[LDA] WNbTe4 in P-6m2, No. 187, at 4 GPa: density of states within about 0.2 eV of the Fermi level = 0.578 states/eV per atom
[PBEsol] Zr2AgCu3 in P3m1: density of states within about 0.2 eV of the Fermi level = 0.655 states/eV per atom
[PBEsol] PtFe in Pm-3m, No. 221 (remark: not the ground state): density of states within about 0.2 eV of the Fermi level = 1.397 states/eV per atom, mean Fermi velocity = 3.157 10⁵ m/s, spin polarisation near the Fermi level = -81.82 %, elastic constant C11 = 120.0 GPa, elastic constant C12 = 265.0 GPa, elastic constant C44 = 98.69 GPa
[PBE] body-centered cubic niobium, at 8 GPa: density of states within about 0.2 eV of the Fermi level = 1.474 states/eV per atom, mean Fermi velocity = 5.753 10⁵ m/s
[r2SCAN] Sn2Ge5Si in R3m (remark: doubtful): density of states within about 0.2 eV of the Fermi level = 0.030 states/eV per atom
[LDA] vanadium carbide in Fm-3m, No. 225, on the lattice of TiC: density of states within about 0.2 eV of the Fermi level = 0.637 states/eV per atom, mean Fermi velocity = 4.240 10⁵ m/s
[PBE] fcc iridium: density of states within about 0.2 eV of the Fermi level = 0.952 states/eV per atom, mean Fermi velocity = 7.673 10⁵ m/s, shear modulus (Hill average) = 220.9 GPa, Young's modulus (Hill average) = 547.8 GPa, elastic constant C11 = 585.0 GPa, elastic constant C12 = 233.5 GPa; vs measured: shear modulus 200 GPa, Young's modulus 517 GPa (polycrystal, annealed), C11 600 GPa (fcc, 298 K, adiabatic), C12 242 GPa (single crystal, 300 K)
[revPBE] DyY in P-6m2, No. 187: density of states within about 0.2 eV of the Fermi level = 7.932 states/eV per atom, mean Fermi velocity = 0.571 10⁵ m/s, spin polarisation near the Fermi level = -82.26 %, largest spin moment on one atom = 4.713 μB
[PBE+SOC] B1 niobium monocarbide, +1.6% biaxial strain in the (001) plane: density of states within about 0.2 eV of the Fermi level = 0.382 states/eV per atom, mean Fermi velocity = 7.770 10⁵ m/s
[rVV10] MoReSe4 in P-6m2, on the lattice of MoReS4 (remark: doubtful): density of states within about 0.2 eV of the Fermi level = 0.517 states/eV per atom
[LAK] TiRuNiIr in P4mm, No. 99: density of states within about 0.2 eV of the Fermi level = 0.862 states/eV per atom, mean Fermi velocity = 2.418 10⁵ m/s
[SCAN] cubic perovskite barium metaplumbate (remark: doubtful): density of states within about 0.2 eV of the Fermi level = 0.101 states/eV per atom
[PBEsol] Ru3Rh in Pm-3m, No. 221, +3% biaxial strain in the (110) plane: density of states within about 0.2 eV of the Fermi level = 1.040 states/eV per atom, mean Fermi velocity = 5.737 10⁵ m/s, energy relative to the unstrained cell = 49.88 meV/atom, mean in-plane stress, positive in tension = 18.83 GPa
[LDA] TaWCo6 in P4/mmm: density of states within about 0.2 eV of the Fermi level = 0.988 states/eV per atom
[PBE] Ga2Cu in P4/mmm, on the lattice of Al2Cu: density of states within about 0.2 eV of the Fermi level = 0.336 states/eV per atom, mean Fermi velocity = 10.83 10⁵ m/s
[PBE] ZrMoSiN in R3m, No. 160: density of states within about 0.2 eV of the Fermi level = 0.714 states/eV per atom, mean Fermi velocity = 3.170 10⁵ m/s
[PBEsol] YAg3C in Pm-3m, No. 221: density of states within about 0.2 eV of the Fermi level = 0.751 states/eV per atom
[LDA] Sr2VPtO6 in P4/mmm, No. 123 (remark: doubtful): density of states within about 0.2 eV of the Fermi level = 0.179 states/eV per atom, largest spin moment on one atom = 0.001 μB
[PBE] Eu2OTe in R-3m, No. 166, +1.6% uniaxial strain along [11-20] (remark: doubtful): density of states within about 0.2 eV of the Fermi level = 0.570 states/eV per atom, spin polarisation near the Fermi level = 95.15 %
[PBEsol] Co in Im-3m: density of states within about 0.2 eV of the Fermi level = 1.499 states/eV per atom, mean Fermi velocity = 3.168 10⁵ m/s, spin polarisation near the Fermi level = -81.00 %, largest spin moment on one atom = 1.818 μB, energy relative to the hcp structure = 113.7 meV/atom; vs measured: Co (Im-3m): ordered moment 1.7 μB (film, for Co)
[PBE] Fe2CoNiB4 in Pm, -2% biaxial strain in the (001) plane: density of states within about 0.2 eV of the Fermi level = 0.489 states/eV per atom, spin polarisation near the Fermi level = -54.91 %, largest spin moment on one atom = 0.949 μB, energy relative to the unstrained cell = 8.238 meV/atom, mean in-plane stress, positive in tension = -8.410 GPa
[WC] ScTaV2Re2 in Imm2, No. 44, at 12 GPa: density of states within about 0.2 eV of the Fermi level = 0.456 states/eV per atom
[PBEsol] hafnium monoboride in Fm-3m, No. 225, on the lattice of HfC: density of states within about 0.2 eV of the Fermi level = 0.483 states/eV per atom, mean Fermi velocity = 7.369 10⁵ m/s, shear modulus (Hill average) = 120.5 GPa, Young's modulus (Hill average) = 316.2 GPa, elastic constant C11 = 638.4 GPa, elastic constant C12 = 101.3 GPa
[PBEsol] rock salt germanium carbide in Fm-3m, No. 225: density of states within about 0.2 eV of the Fermi level = 0.415 states/eV per atom, mean Fermi velocity = 6.969 10⁵ m/s, shear modulus (Hill average) = 117.0 GPa, Young's modulus (Hill average) = 288.9 GPa, elastic constant C11 = 305.6 GPa, elastic constant C12 = 119.0 GPa
[LDA (VWN)] FeRh2Pd in P4mm: density of states within about 0.2 eV of the Fermi level = 1.502 states/eV per atom, mean Fermi velocity = 2.671 10⁵ m/s, spin polarisation near the Fermi level = -4.31 %, largest spin moment on one atom = 2.798 μB
[PBEsol] W3Mo in R-3m: density of states within about 0.2 eV of the Fermi level = 0.493 states/eV per atom, mean Fermi velocity = 7.733 10⁵ m/s
[PBEsol] Ga4NP2As in Amm2, No. 38, at 8 GPa: density of states within about 0.2 eV of the Fermi level = 0.087 states/eV per atom
[RPBE] CSn5 in P3m1, No. 156: density of states within about 0.2 eV of the Fermi level = 0.295 states/eV per atom
[AM05] WGeSi in Cm, No. 8, +3% uniaxial strain along [010]: density of states within about 0.2 eV of the Fermi level = 0.147 states/eV per atom
[revPBE] Pd2Ge in P63/mmc, No. 194: density of states within about 0.2 eV of the Fermi level = 0.569 states/eV per atom
[PBE+D3(BJ)] tantalum diselenide in P63/mmc, No. 194, on the lattice of TaS2: density of states within about 0.2 eV of the Fermi level = 0.825 states/eV per atom
[r2SCAN] ordered Sn0.125Ge0.75Si0.125 in R3m, No. 160, +2% biaxial strain in the (11-20) plane: density of states within about 0.2 eV of the Fermi level = 0.020 states/eV per atom